First-principles data

Within r²SCAN, BBeNb (space group No. 194) is found to have an intrinsic resistivity at 300 K of 11.2 μΩ-cm. Within r²SCAN, CFHgO3Rb (space group No. 174) is found to have an enthalpy of formation of -1.61 eV per atom. Within linear response in PBEsol, Al2SiZr (space group No. 139) is found to have a λ_ep of 0.57. Within r²SCAN, Th4Si3Te2 (space group P-6m2) is found to have a volume of 27.3 Å³/atom. Within linear response in PBEsol, TiIn3 (space group I4/mmm) is found to have a λ_ep of 0.19. AuBiAs6P8 (space group Pnma) (temperature: 300) was studied in r²SCAN, where its four-phonon scattering fraction for heat-carrying modes at room temperature from the Boltzmann transport equation with r2SCAN equals 15 % and its phonon mean free path at 50% cumulative lattice thermal conductivity at room temperature (BTE, r2SCAN) equals 5.6 nm. Within rev-vdW-DF2, BrHf (space group No. 166) is found to have a theoretical density of 8.90 g/cm^3, an energy above the lowest-energy combination of other phases of -101 meV atom⁻¹ and a D(E_F) of 0.14 per eV per atom. Within r²SCAN, B2AsP (space group R3m) is found to have a theoretical density of 4.18 g/cm^3, an energy above the lowest-energy combination of other phases of 33 meV atom⁻¹ and a crystal binding energy relative to isolated atoms of 4.93 eV per atom. spinel GeN4Si2 was studied in r²SCAN, where its computed min. direct gap equals 3.83 eV. Within r2SCAN+rVV10, Cl2GeNa2Se (space group No. 31) is found to have an electron effective mass for density of states calculations of 1.24 m₀, a minimum directional electron effective mass of 0.14 m₀, a vertical energy gap from the conduction band edge to the next band up of 0.68 eV, a hole DOS mass of 0.69 m₀, a hole effective mass in the lightest direction of 0.12 m₀ and a separation ΔE between the top valence band and the next lower band at the hole band edge of 1.21 eV. Within r²SCAN, IO5Pa (space group No. 33) is found to have a theoretical density of 6.18 g/cm^3, an energy above the lowest-energy combination of other phases of 10 meV atom⁻¹ and a crystal binding energy relative to isolated atoms of 5.15 eV per atom. Within GGA-PBEsol, AlGePt (space group No. 216) is found to have an enthalpy of formation of -0.66 eV per atom. Within r²SCAN, GePtZn (space group No. 129) is found to have a theoretical density of 10.49 g/cm^3, an energy above the lowest-energy combination of other phases of 82 meV atom⁻¹, a crystal binding energy relative to isolated atoms of 4.01 eV per atom and a D(E_F) of 0.44 per eV per atom. Within rev-vdW-DF2, C2N2O5Ti2 (space group No. 2) is found to have a theoretical density of 2.59 g/cm^3. Within r²SCAN, Hf2NZn (space group No. 63) is found to have a volume of 15.0 Å³/atom. Within r²SCAN, ordered LiSb0.5As0.5 (space group No. 14) is found to have a theoretical density of 4.16 g/cm^3, an energy above the lowest-energy combination of other phases of 61 meV atom⁻¹ and a crystal binding energy relative to isolated atoms of 2.64 eV per atom. Within r2SCAN, static, by perturbation theory, Br2KO4Sb3 (space group No. 38) is found to have a directional maximum of static d_SHG for like polarizations of 16.37 pm/V and a static powder SHG coefficient of 13.19 pm/V. Within r2SCAN+rVV10, Cl2Sr2Te (space group No. 164) is found to have a volume of 31.6 Å³/atom. AlB2-type B2Zr (wavelength: 633, thickness: 10) was studied in PBEsol, from the optical spectrum, where its plasma frequency of the conduction electrons equals 4.43 eV. GaSe (space group No. 164) was studied in evGW0 from r2SCAN, where its minimum vertical QP gap in eigenvalue-only self-consistent GW with fixed W (evGW0) equals 2.19 eV. In experiments on GaSe (2H epsilon layered hexagonal, P-6m2), the smallest direct gap is 2.02 eV (300 K, optical absorption). H5La2 (space group No. 166) was studied in r2SCAN+rVV10, where its theoretical density equals 5.34 g/cm^3, its energy above the lowest-energy combination of other phases equals 6 meV atom⁻¹, its crystal binding energy relative to isolated atoms equals 3.61 eV per atom and its D(E_F) equals 0.17 per eV per atom. Within r²SCAN, BaF6Sn (space group No. 148) is found to have a magnetic moment per atom of 0.00 μB per atom. BPt3Th (space group No. 99) was studied in linear response in PBEsol, where its λ_ep equals 0.44. Within r²SCAN, K2NiF4-type Ca2GeO4 is found to have a high-frequency relative permittivity of 3.68, a frequency of the lowest-lying optic mode at the zone centre of 155 1/cm, a highest Γ-point phonon frequency including LO–TO splitting of 808 1/cm and a mean wavenumber of the polar vibrational modes of 187 1/cm.